Computed values

Experiment gives unstrained AgInS2 (I-42d) a volume of 24.16 Å³/atom (diffraction). When chalcopyrite AgInS<sub>2</sub> (+1% strain applied along the [100] axis) is calculated with HSE06, the volume per atom is 24.9 Å3/atom.
As measured, YTaO4 (P2/c) has a highest zone-centre phonon of 818 cm⁻¹ (M' (modified monoclinic), powder, Raman-active modes only, Raman spectroscopy). We ran HSE06 on M'-YTaO<sub>4</sub> (remark: without LO-TO splitting) and found that its top zone-centre optical mode is 827 cm^-1.
When WRh<sub>2</sub>Al intermetallic (P4/mmm, No. 123) is calculated with PBEsol, the Debye temperature Θ<sub>D</sub> from the average sound velocity is 475.5 K.
We ran HISS on Ti<sub>2</sub>NbC<sub>2</sub> (titanium niobium carbide) (C2/c, No. 15) and found that its DOS near E<sub>F</sub> (about ±0.2 eV) is 0.343 states/eV per atom.
When Mo<sub>4</sub>SiCN<sub>2</sub> (Pmm2, No. 25) is calculated with PET-OMat-S (machine-learned potential), the isotropic shear modulus μ (Hill approximation) is 143.0 GPa, the VRH Young's modulus is 369.4 GPa, the Poisson's ratio (Voigt–Reuss–Hill average) is 0.291, the longitudinal acoustic velocity (polycrystalline average) is 7.708 km s⁻¹, the speed of sound (shear waves, polycrystal) is 4.184 km s⁻¹ and the Debye temperature Θ<sub>D</sub> from the average sound velocity is 616.1 K.
When Pd<sub>2</sub>Cl<sub>5</sub>F<sub>3</sub> (Cm, No. 8) is calculated with PBEsol, the lowest Γ-point phonon frequency excluding acoustic modes (imaginary reported as negative) is 58.64 cm^-1.
We ran SevenNet-l3i5 (machine-learned potential) on PbB<sub>2</sub>ZrO<sub>6</sub> (R-3, No. 148) and found that its volume per atom is 12.8 Å3/atom.
We ran M06-2X on In<sub>6</sub>As<sub>5</sub>Sb (P3m1, No. 156) and found that its calculated E<sub>g</sub> (direct) is 2.308 eV.
When ScPO4 (P2/c) is calculated with SevenNet-l3i5+D3(BJ) (machine-learned potential), the E<sub>form</sub> is -2.62 eV per atom.
When In<sub>4</sub>GaN<sub>2</sub>Sb<sub>3</sub> (R3m, No. 160) is calculated with TM, the DOS near E<sub>F</sub> (about ±0.2 eV) is 0.196 states/eV per atom.
We ran PET-OMat-S (machine-learned potential) on Ni<sub>2</sub>Si<sub>3</sub> (nickel silicide) (P6<sub>3</sub>/mmc, No. 194) and found that its compression modulus is 152 GPa.
When ordered In<sub>0.25</sub>Ga<sub>0.75</sub>N (Amm2, No. 38) (+2% (001) biaxial strain) is calculated with GFN1-xTB (tight binding), the volume per atom is 14.1 Å3/atom.
When Li<sub>2</sub>AgBiCl<sub>6</sub> (lithium silver bismuth chloride) (R3, No. 146) is calculated with HSE06, the calculated E<sub>g</sub> (direct) is 4.590 eV.
When SnGe<sub>2</sub>Pb<sub>2</sub> (Cm, No. 8) is calculated with WC, the DOS near E<sub>F</sub> (about ±0.2 eV) is 0.173 states/eV per atom.
We ran MACE-MPA-0 (machine-learned potential) on Sc4SnN2Se (P-6m2) and found that its volume per atom is 16.4 Å3/atom.
We ran PET-OMat-S+D3(BJ) (machine-learned potential) on ordered Ga<sub>0.25</sub>Al<sub>0.75</sub>As<sub>0.25</sub>Sb<sub>0.75</sub> (R3m, No. 160) (+1.5% strain applied along the [1-100] axis) and found that its total energy per atom referenced to zero strain is 1.543 meV/atom and its uniaxial normal stress (compression negative) is 1.202 GPa.
We ran HSE06 on La<sub>2</sub>Pd<sub>2</sub>GeAs (P-6m2, No. 187) and found that its compression modulus is 95 GPa.
In the lab, NaAlH4 (I41/a) shows a formation enthalpy of -115.5 kJ/mol (298 K). When NaAlH<sub>4</sub> (sodium aluminum hydride) (Cmcm, No. 63) is calculated with PET-OMat-S (machine-learned potential), the E<sub>form</sub> is -0.15 eV per atom.
We ran r2SCAN on Cs2Sr2PBi (P4mm) (-1.5% biaxial strain in the (100) plane) and found that its lowest Γ-point phonon frequency excluding acoustic modes (imaginary reported as negative) is 24.81 cm^-1, its ε<sub>∞</sub> (isotropic average) is 5.752 and its long-wavelength index of refraction (isotropic average) is 2.398.
We ran HISS on RbKCaSnO<sub>4</sub> (P2/m, No. 10) (+3% (001) biaxial strain) and found that its calculated band gap is 4.39 eV.
We ran vdW-DF2 on Ti<sub>5</sub>Pd<sub>3</sub> intermetallic (P4/mmm, No. 123) and found that its volume per atom is 17.1 Å3/atom.
When Ba4Ca3ScSb4 (I-42m) is calculated with PET-OMat-S (machine-learned potential), the volume per atom is 36.8 Å3/atom.
We ran HSE06 on Ta<sub>6</sub>As<sub>5</sub>P (P-62m, No. 189) and found that its DOS near E<sub>F</sub> (about ±0.4 eV) is 0.121 states/eV per atom, its isotropic shear modulus μ (Hill approximation) is 123.1 GPa, its VRH Young's modulus is 305.4 GPa, its elastic stiffness c11 is 279.6 GPa, its elastic stiffness c12 is 115.4 GPa and its elastic stiffness c13 is 152.6 GPa.
We ran PBEsol on KLiS (potassium lithium sulfide) (P-6m2, No. 187) (remark: without LO-TO splitting) and found that its top zone-centre optical mode is 410 cm^-1.
We ran MACE-MPA-0 (machine-learned potential) on ordered Sr<sub>2.5</sub>Ca<sub>0.5</sub>SnO (I4/mmm, No. 139) and found that its speed of sound (shear waves, polycrystal) is 2.827 km s⁻¹ and its Debye temperature Θ<sub>D</sub> from the average sound velocity is 310.5 K.
Experimentally, VO2 (P42/mnm) has a volume of 9.77 Å³/atom (diffraction). We ran r2SCAN on tetragonal rutile VO<sub>2</sub> and found that its volume per atom is 9.7 Å3/atom.
We ran r2SCAN on Hf<sub>2</sub>SnVO<sub>8</sub> (hafnium tin vanadium oxide) (Cmm2, No. 35) and found that its calculated density is 7.710 g cm⁻³, its mean nearest-neighbour (NN) spacing is 1.995 angstrom, its a-axis length is 6.682 angstrom, its b-axis lattice constant is 6.689 angstrom, its unit-cell edge length c is 6.308 angstrom and its ⟨d⟩ from the V site to its 6 NNs is 1.957 angstrom.
When Nb2InB2 (Cmmm) is calculated with r2SCAN-L, the DOS near E<sub>F</sub> (about ±0.2 eV) is 0.645 states/eV per atom.
We ran HSE06 on KNbO<sub>3</sub> (potassium niobium oxide) (Amm2, No. 38) (+0.8% (010) biaxial strain) and found that its calculated band gap is 3.43 eV.
When Fr<sub>2</sub>ZnTe<sub>2</sub> (francium zinc telluride) (Ibam, No. 72) is calculated with DD-PBE0, the calculated band gap is 2.93 eV.
When HfPt2Ni (P4/mmm) is calculated with SG4, the volume per atom is 14.7 Å3/atom.
We ran r2SCAN on LuNbSi (P4/nmm) and found that its lowest Γ-point phonon frequency excluding acoustic modes (imaginary reported as negative) is 93.30 cm^-1.